Simulation summary

crystal	space group	case	method	remark	result	expt.
NiW$_{3}$	Pm-3m, No. 221	-	SCAN	-	electronic density of states near the Fermi level (within about 0.2 eV) 0.716 states/eV per atom; average Fermi velocity 5.521 10⁵ m/s	-
ZrMoC$_{2}$	P3m1, No. 156	-	DFT-r2SCAN	-	electronic density of states near the Fermi level (within about 0.2 eV) 0.406 states/eV per atom	-
SiC	I-4m2, No. 119	+2% biaxial strain in the (001) plane	PBE+D3(BJ)-ATM	doubtful	strain energy 5.514 meV/atom	-
MoK$_{3}$Br$_{6}$	Fm-3m, No. 225	-	AM05	-	maximum spin magnetic moment on a single atom 2.386 Bohr magnetons	-
MnFe2Ni2	P4/mmm	-2.25% uniaxial strain along [001]	MEAM (force field)	-	strain energy 3.158 meV/atom; uniaxial stress (+ tensile, − compressive) -3.747 GPa	-
Pt$_{2}$Ru$_{3}$	P-3m1, No. 164	-	MACE-MPA-0 (machine-learned potential)	-	c$_{11}$ 206.1 GPa; c$_{12}$ 271.9 GPa; c$_{13}$ 139.4 GPa; c$_{33}$ 274.7 GPa; c$_{44}$ 8.01 GPa	-
MoP	P63/mmc	-	DFT (LDA)	-	E$_{f}$ -0.72 eV/atom	-
TiNiLi$_{2}$S$_{4}$	P2/m, No. 10	-	PET-OMat-S (machine-learned potential)	-	V/N 15.9 Å³ per atom	-
W2IrPt	Pmm2	-2.25% biaxial strain in the (100) plane	optB88-vdW	-	V/N 15.0 Å³ per atom	-
B$_{2}$NP	P3m1, No. 156	at 2 GPa	PBE+D3(BJ)	-	lattice parameter along the a axis 2.677 Å; unit-cell parameter c 18.32 Å; density 2.918 g/cc; mean NN distance 1.681 Å; shortest center-to-vertex distance in the B coordination polyhedron 1.531 Å; largest B–ligand distance in the first coordination shell 1.897 Å	-
Zr3O	R-3c	+0.5% uniaxial strain along [0001]	DFT-PBE	-	lattice parameter along the a axis 5.651 Å; unit-cell parameter c 15.71 Å; density 6.645 g/cc; mean NN distance 2.276 Å; shortest center-to-vertex distance in the Zr coordination polyhedron 2.276 Å; largest Zr–ligand distance in the first coordination shell 2.276 Å	unstrained Zr3O (R-3c): a = 5.63, c = 15.592 Å (diffraction)
TiTaHfN$_{3}$	Imm2, No. 44	-	PBE+rVV10L	doubtful: it includes the strain energy of another functional's geometry	E$_{f}$ -1.57 eV/atom	-
Sn$_{4}$AuIn$_{4}$Cu	C2, No. 5	+1.5% biaxial strain in the (001) plane	DFT-PBEsol	doubtful: the k-mesh, or the interpolation on it, may be too coarse	electronic density of states near the Fermi level (within about 0.2 eV) 0.395 states/eV per atom	-
anti-Ruddlesden-Popper Sr$_{4}$Sb$_{2}$O	-	-	DFT-PBEsol	doubtful: it includes the strain energy of another functional's geometry	E$_{f}$ -1.60 eV/atom	-
Ga3PAs2	P3m1	-	HSEsol	-	computed band gap 1.66 eV	-
ZrTaCSi	R3m	at 8 GPa	DFT-PBE	-	computed band gap 0.00 eV	-